revPBE gives the (11-20) surface of WP (space group P-6m2) (8.0 Å film) a calculated E_g of 0.00 eV. Experimentally, bulk WP (Pnma) has a band gap of 0 eV (a metal, no gap).
PBEsol predicts that the (010) surface of FeNbO4 (space group Cmmm) (6.7 Å film) (remark: not the ground state; doubtful) has a density of states within about 0.2 eV of the Fermi energy of 0.192 states/eV per atom and a spin polarisation in the vicinity of the Fermi level of -24.58 %.
HSE06@PBE gives zincblende cadmium selenide (110) (space group F-43m, #216) (6.5-Å-thick slab) an ionization potential of 6.16 eV. In experiments on CdSe (wurtzite, P63mc), the ionisation energy is 6.62 eV ((110) face, photothreshold).
PBE predicts that the neutral Li_{i} defect in Th3P4-type hafnium(IV) nitride (28-atom supercell, N-rich conditions) (remark: doubtful: it includes the strain energy of another functional's geometry) has a formation enthalpy of 4.25 eV.
LDA gives hexagonal ordered NiSb0.5As0.5 (11-20) (space group P-6m2, #187) (5.6-Å-thick slab) (remark: doubtful) a density of states within about 0.2 eV of the Fermi energy of 0.729 states/eV per atom.
PBE predicts that the neutral V_{Zn} defect in orthorhombic ordered Mg0.5Zn0.5O (space group Cmmm, #65) (32-atom cell, μ_i = μ_i(pure element)) (remark: doubtful: it includes the strain energy of another functional's geometry) has a formation enthalpy of 6.22 eV.
r2SCAN+rVV10 predicts that monoclinic Y4Sc2In2SN7 (space group Cm, #8) (pair in the close arrangement) (remark: doubtful) has a defect pairing energy (negative when pairing is favourable) of -0.604 eV.
LDA predicts that orthorhombic Ge2SiC (100) (space group Pmn21, #31) (4.6-Å-thick slab) (remark: doubtful: it includes the strain energy of another functional's geometry) has a γ_surf of 1.59 J/m².
PET-OMat-S (machine-learned potential) predicts that trigonal Zn3S2Se (11-20) (space group P3m1, #156) (3.9-Å-thick slab) has a γ_surf of 0.27 J/m².
r2SCAN gives a 2D sheet of ZrTi2Se6 an ionization potential of 5.56 eV.
MACE-MPA-0 (machine-learned potential) predicts that SbAsTa2O8 (space group P1) has a formation enthalpy of -2.31 eV/atom.
LDA gives B3 zinc(II) oxide (110) (11.3-Å-thick slab) an electron affinity χ of 5.22 eV. In experiments on ZnO (P63mc), the electron affinity is 4.2 eV (approximate value).
PBEsol gives trigonal GeSi2 (11-20) (space group P3m1, #156) (3.9 Å film with H-terminated surfaces) a nucleus-to-nucleus film thickness excluding hydrogen atoms of 1.948 Å and a minimum pair distance r_min (H atoms omitted) of 2.342 Å.
revPBE predicts that cubic TaIn (space group Pm-3m, #221) has a calculated E_g of 0.00 eV.
PBEsol predicts that trigonal PbSi3C4 (11-20) (space group P3m1, #156) (4.8-Å-thick slab) has a γ_surf of 1.93 J/m².
LDA gives trigonal InAlPAs (11-20) (space group P3m1, #156) (10.3-Å-thick slab) an ionization potential of 5.35 eV.
LDA gives the (100) face of costibite (cobalt antimony sulfide) (9.1-Å-thick slab) a work function Φ of 4.95 eV.
RPBE predicts that monoclinic WMoIn2As2 (100) (space group C2/m, #12) (9.3-Å-thick slab) (remark: doubtful: it includes the strain energy of another functional's geometry) has a γ_surf of -0.27 J/m².
PBEsol gives the neutral V_{Ge} defect (next to 1 Ge) in tetragonal Ba5Ge3 (space group P4/ncc, #130) (32-atom supercell, Ba-rich conditions) a formation enthalpy of 0.33 eV.
revPBE predicts that the (010) surface of PtNiGeSi (space group Pmc21) (12.0 Å film) (remark: doubtful: it includes the strain energy of another functional's geometry) has a γ_surf of 1.54 J/m².
r2SCAN gives Ge3Sn3N8 (space group R-3m) a cell volume per atom of 11.6 A^3/atom.
r2SCAN predicts that the (010) surface of GaAl4AsSb4 (space group P1) (8.7 Å film) has an average distance from each atom to its closest neighbor of 2.569 Å, a film thickness (nucleus to nucleus) of 7.141 Å and a minimum nearest-neighbour distance of 2.422 Å.
PBE gives monoclinic zirconium dioxide (010) (5.2-Å-thick slab) a γ_surf of 2.13 J/m². As measured, ZrO2 (monoclinic, P21/c) has a mean surface energy of 2.9 J/m² (surface enthalpy, hydrated surface, averaged over facets, calorimetry on nanoparticles).
HSE06@PBE predicts that monoclinic Zn2InGaAl2O8 (space group C2/m, #12) has a calculated E_g of 4.22 eV.
r2SCAN+SOC gives the neutral V_{Se} defect (site 4 of 4) in a sheet of TaMo3Se8 (simulation box of 36 atoms) (remark: doubtful) a work function Φ of 5.53 eV.
SCAN gives orthorhombic Ga4ScAl3P8 (space group Fmm2, #42) an orientationally averaged effective hole mass (harmonic average) of 0.461 m₀.
PBE gives hexagonal CuZn3 (0001) (space group P63/mmc, #194) (8.6-Å-thick slab) a γ_surf of 0.83 J/m².
RPBE+D3(BJ) predicts that trigonal ordered HgSe0.5Te0.5 (11-20) (space group P3m1, #156) (4.4-Å-thick slab) has an electron affinity χ of 3.15 eV.
LDA+SOC gives a (11-20) film of HfSe (about 9 Å thick) a density of states within about 0.2 eV of the Fermi energy of 0.653 states/eV per atom.
r2SCAN gives the neutral V_{Ti} defect (site 2 of 2) in orthorhombic NbTi3O8 (space group Cmmm, #65) (simulation box of 24 atoms) (remark: doubtful: the average over energy may be far from the value at the Fermi level itself, and can even change the other way) a density of states within about 0.4 eV of the Fermi energy of 0.495 states/eV per atom.
SevenNet-l3i5+D3(BJ) (machine-learned potential) gives cubic BaSrZrTiO6 (space group F-43m, #216) a Hill shear modulus of 89.95 GPa, a polycrystalline Young's modulus (Hill) of 228.1 GPa, a highest Γ-point phonon frequency of the simulation cell of 809.4 cm^-1, a ν_H of 0.268, a polycrystalline P-wave velocity of 7.104 km s⁻¹ and a polycrystalline transverse sound velocity of 4.000 km s⁻¹.
PBE predicts that a thin (0001)-oriented layer of tantalum disilicide (ca. 11 Å thick, outermost tantalum exchanged for titanium) has a work function Φ of 3.92 eV.